- rock-salt CaSe in Fm-3m, Bi substituting for Ca, 1 in 16: DFT-r2SCAN substitution energy 5.73 eV
- rock-salt LaSb in Fm-3m, neutral Sb vacancy, 32-atom cell: DFT-r2SCAN avg. 1NN radial relaxation around the defect (+ outward, − inward) 0.069 Å, largest host-atom relaxation distance 0.069 Å
- (100) monoclinic GaAlO₃ surface in No. 12, 17.7 Å thick film: DFT-PBEsol surface energy γ 0.56 J/m²
- GaVTe4 in P2/m: DFT (LDA) average DOS within approximately ±0.4 eV of the Fermi level 0.700 states/eV per atom, largest atomic spin magnetic moment 0.000 μ_B
- wurtzite AlP in No. 186: vdW-DF computed largest energy gap near the Fermi level 2.171 eV, computed HOMO-LUMO gap 2.171 eV [measured: AlP (F-43m): band gap 2.5 eV (4 K, excitonic edge of the indirect gap)]
- Ag₃Ca₃P₂As in No. 157, neutral Ca vacancy (VCa), 27-atom supercell, elemental reference states: DFT (LDA) (remark: doubtful: it includes the strain energy of another functional's geometry) defect formation energy 4.09 eV
- ordered Al₀.₂₅Ga₀.₇₅P in No. 215, Fe-on-Al substitution (FeAl), substitution level 1/4: DFT-PBEsol lattice parameter a 5.429 Å, mean dopant–neighbour distance over the 4 closest atoms 2.260 Å, relative change in volume per atom -0.892 %
- (110) B2 FeTi surface, 8.2 Å thick film: DFT-r2SCAN nearest-neighbor distance averaged over all atoms 2.478 Å, distance between the top and bottom atomic planes of the slab 6.265 Å, shortest interatomic distance 2.409 Å
- (100) Zn₄CdSSe₄ surface in No. 44, 4.0 Å thick film: DFT-PBEsol surface energy γ 0.34 J/m²
- ZnHgCdTe₃ in No. 44: PET-MAD-S 1.6 (machine-learned potential) cell volume per atom 32.9 Å³ per atom
- fluorite-type TiH₂, neutral Ti vacancy (VTi), 48-atom supercell, H-rich conditions: DFT-PBE (remark: doubtful: it includes the strain energy of another functional's geometry) defect formation energy 0.63 eV
- (100) Co₂TaTiSi₂ surface in No. 31, 7.3 Å thick film: DFT-PBEsol nearest-neighbor distance averaged over all atoms 2.328 Å, distance between the top and bottom atomic planes of the slab 5.864 Å, shortest interatomic distance 2.234 Å